1. InNbPt₂ (P4/mmm, No. 123): PET-OMAD-S (machine-learned potential) elastic stiffness c44 57.86 GPa, Poisson's ratio (Voigt–Reuss–Hill average) 0.367, longitudinal wave velocity of the polycrystalline aggregate 4.003 km s⁻¹, aggregate shear-wave velocity VS 1.837 km s⁻¹, θD from elastic constants 241.2 K
2. L12 AuCu3 (Pm-3m): PBEsol bulk elastic modulus 168 GPa; vs expt.: bulk modulus = 152 GPa